## titanium monosilicide [Cmmm]
DFT (PBE) results
lattice constant a: 3.657 Å
lattice constant b: 4.189 Å
lattice constant c: 3.811 Å
density: 4.320 g/cm³
mean distance to the nearest neighbour: 2.641 Å
shortest distance between two atoms: 2.641 Å
observed: TiSi (Pnma): density 4.21 g/cm³ (X-ray)

## zinc-blende SnC [F-43m], B substituting for Sn, 12.5% B
DFT (PBE) results
lattice constant a: 4.938 Å
mean distance from the doped site to its 4 nearest neighbours: 1.833 Å
change in volume per atom: -8.100 %

## WSSe, Br on the Se site in a sheet, 1 of 12 replaced
DFT (PBEsol) results
lattice constant a: 3.203 Å
height between the outermost atoms: 3.368 Å
mean distance from the doped site to its 3 nearest neighbours: 2.620 Å
change in area per atom: -0.296 %

## SiGe [Cm]
DFT (PBEsol) results
lattice constant a: 12.99 Å
lattice constant b: 3.924 Å
lattice constant c: 9.596 Å

## B₂SbAs [P4̄m2]
DFT (PBE) results
lattice constant a: 3.568 Å
lattice constant c: 5.070 Å

## Na2MnCl4 [Pbam]
DFT (PBE) results
lattice constant a: 6.967 Å
lattice constant b: 12.05 Å
lattice constant c: 3.872 Å
density: 2.480 g/cm³
mean distance to the nearest neighbour: 2.621 Å
mean distance from Mn to its 6 nearest neighbours: 2.567 Å
observed: a = 6.93, b = 11.86, c = 3.86 Å (diffraction, on the paper's own axes), density 2.53 g/cm³ (Sr2PbO4 type, single crystal, flotation in toluene)

## rock-salt indium nitride [Fm3̄m]
DFT (PBEsol) results
lattice constant a: 4.640 Å
density: 8.563 g/cm³
mean distance to the nearest neighbour: 2.320 Å
mean distance from In to its 6 nearest neighbours: 2.320 Å
observed: InN (wurtzite, P63mc): density 6.88 g/cm³ (300 K)

## monoclinic ZrO2 [P21/c]
DFT (PBEsol) results
lattice constant a: 5.131 Å
lattice constant b: 5.215 Å
lattice constant c: 5.297 Å
observed: a = 5.147, b = 5.205, c = 5.319 Å (powder XRD, on the paper's own axes)

## MoWS₃Te [P3m1]
PBE+D3(BJ) results
lattice constant a: 3.228 Å
lattice constant c: 12.50 Å

## hafnium titanium sulfide (HfTiS₄) [P3̄m1], Sn on the Ti site, 1 of 4 replaced
r2SCAN+D3(BJ) results
lattice constant a: 3.564 Å
lattice constant c: 11.54 Å
mean distance from the doped site to its 6 nearest neighbours: 2.551 Å
change in volume per atom: 2.359 %

## germanium dioxide, (0001)-oriented film, slab thickness of about 10 Å
DFT (PBE) results
lattice constant a: 5.086 Å
lattice constant b: 8.809 Å
mean distance to the nearest neighbour: 1.770 Å
height between the outermost atoms: 7.191 Å

## indium gallium nitride (In₂GaN₃) [C2/m], +2.25% biaxial strain in the (101̄0) plane ({211} of the parent cubic lattice)
DFT-LDA results
lattice constant a: 5.378 Å
lattice constant b: 3.234 Å
lattice constant c: 7.956 Å